First-principles data

Formula; Symmetry; System; experiment; Theory; Remark; Result
epsilon-InSe; P-6m2; -; -; PET-OMat-S+D3(BJ) (machine-learned potential); -; elastic constant C44 10.30 GPa
tetragonal Fe2BaPAs; I4mm; uniaxial strain ∥ [110]: +1.2%; -; PBEsol; -; volume 18.1 Å³ per atom
trigonal B2AlP2Sb; P3m1; -; -; HSE06@PBE; -; calculated smallest direct gap 1.576 eV
tetragonal ordered Na0.8Li0.2Br; I4/mmm; -; -; PBE; -; "lowest optical phonon at the zone centre (negative if imaginary) -102.0 cm⁻¹; mean electronic relative permittivity 2.916"
trigonal ordered Mg0.5Zn0.5O; P3m1; uniaxial strain ∥ [0001]: -0.8%; -; PBE; -; "lattice constant a 3.308 Å; lattice constant c 5.166 Å; density 4.127 g/cm³; mean distance to the nearest neighbour 1.994 Å; shortest distance from Mg to its first shell of neighbours 1.985 Å; longest distance from Mg to its first shell of neighbours 2.001 Å"
L10 NiPt; P4/mmm; -; -; PBEsol; -; lowest optical phonon at the zone centre (negative if imaginary) 184.9 cm⁻¹
BC8 Si; -; under biaxial strain of -2% in the (001) plane; -; PBE; -; lowest optical phonon at the zone centre (negative if imaginary) 146.3 cm⁻¹
CsCl-type ZnY; -; -; -; optB88-vdW; without LO-TO splitting; highest zone-center phonon frequency 137 cm⁻¹
MgTi; R-3m; -; -; r2SCAN; without LO-TO splitting; highest zone-center phonon frequency 275 cm⁻¹
orthorhombic In6P5As; C222; -2.4% (001) biaxial strain, out-of-plane dimension fixed; -; GFN1-xTB (tight binding); without LO-TO splitting; highest zone-center phonon frequency 375 cm⁻¹
Fe5Pd4Pt; P4/mmm; -; -; PET-OMat-S (machine-learned potential); -; "elastic constant C44 99.36 GPa; Poisson's ratio (Hill average) 0.278; longitudinal speed of sound in a polycrystal 4.830 km/s; transverse speed of sound in a polycrystal 2.680 km/s; elastic Debye temperature 370.2 K"
monoclinic sodium iron tin oxide NaFeSn2O6; C2/c; under biaxial strain of +1.6% in the (001) plane; -; LAK; not the ground state; largest spin moment on one atom 4.162 μB
monoclinic Ta2Nb2AsBi3; C2; +2% (001) biaxial strain, out-of-plane dimension fixed; -; LDA; -; "density of states within about 0.2 eV of the Fermi level 0.298 states/eV per atom; mean in-plane stress, positive in tension 6.228 GPa"
rhombohedral In2ZnP2I2; R3m; -; -; LDA; -; formation energy -0.26 eV per atom
PdTeSe; P3m1; +1.5% biaxial strain in the (0001) plane; -; PBE; -; density of states within about 0.2 eV of the Fermi level 0.453 states/eV per atom
δ-HAlO2; Pmn2_1; -; HAlO2 (boehmite, orthorhombic, Cmc21): highest zone-centre phonon = 3290 cm⁻¹ (powder, 300 K, FTIR); MACE-MPA-0 (machine-learned potential); without LO-TO splitting; highest zone-center phonon frequency 2353 cm⁻¹
rutile GeO2; -; -; density = 6.24 g/cm³ (tetragonal), a = 4.396 Å (298 K, X-ray powder diffraction); r2SCAN; -; "density 6.197 g/cm³; mean distance to the nearest neighbour 1.881 Å; lattice constant a 4.414 Å; lattice constant c 2.878 Å; mean distance from the Ge site to its 6 nearest neighbours 1.891 Å"
rhombohedral Cs6OCl4; R-3c; uniaxial strain ∥ [0001]: -1%; -; LDA; -; hole mass (harmonic mean over directions) 4.481 m_e
monoclinic ordered GeS0.25Se0.5Te0.25; Pm; under biaxial strain of +1% in the (001) plane; -; rev-vdW-DF2; -; "lattice constant a 4.508 Å; lattice constant b 3.959 Å; lattice constant c 11.05 Å; density 5.122 g/cm³; mean distance to the nearest neighbour 2.558 Å; shortest distance from Ge to its first shell of neighbours 2.407 Å"
Ru3Cu3Al2; R-3m; -; -; PET-OMat-S (machine-learned potential); -; bulk modulus 183 GPa
In2AlAs3; P3m1; -; -; SevenNet-l3i5+D3(BJ) (machine-learned potential); -; volume 26.6 Å³ per atom
HfCrCN; P3m1; -; -; MACE-MPA-0 (machine-learned potential); -; "elastic constant C44 61.35 GPa; Poisson's ratio (Hill average) 0.306; longitudinal speed of sound in a polycrystal 5.722 km/s; transverse speed of sound in a polycrystal 3.024 km/s; elastic Debye temperature 464.5 K"
rhombohedral KSbO3; R-3; strained +2.25% in shear between [0001] and [11-20]; -; PBE; doubtful; hole mass (harmonic mean over directions) 4.217 m_e
CoNiGeSi; Pm; +1% uniaxial strain along [001]; -; MACE-MPA-0 (machine-learned potential); -; volume 12.7 Å³ per atom
orthorhombic sodium lanthanum ruthenium oxide NaLaRu2O6; Amm2; under biaxial strain of +3% in the (001) plane; -; PBE; -; net magnetic moment 0.14 μB per atom
rhombohedral B4N3P; R-3m; -; -; LDA; -; mean electron effective mass 0.67 electron masses
2H-WTe2; -; -; WTe2 (Pmn21): band gap = 0.07 eV (nanostructure, 1 layer, micro-focus laser ARPES at 30-40 K); GW (G₀W₀@LDA); -; calculated band gap 1.12 eV
tetragonal tungsten molybdenum palladium silicide W2MoPd3Si3; I4mm; using the W2MoGe3Si3 cell parameters; -; optB88-vdW; -; density of states within about 0.2 eV of the Fermi level 0.901 states/eV per atom
tetragonal EuNaInHg intermetallic; P4/nmm; -; -; PET-OMat-S (machine-learned potential); -; formation energy -0.35 eV per atom
GaN; -; sheet; -; PBE+D3; -; calculated band gap 2.17 eV
trigonal zirconium tin selenide ZrSn3Se8; P-3m1; +1.5% (0001) biaxial strain, out-of-plane dimension fixed; -; rVV10; doubtful: the gap is so narrow that the bands may be inverted; hole mass (harmonic mean over directions) 0.479 m_e
tetragonal TeMoO6; P4/mmm; pressurized to 5 GPa; -; PBE; doubtful; density of states within about 0.2 eV of the Fermi level 0.100 states/eV per atom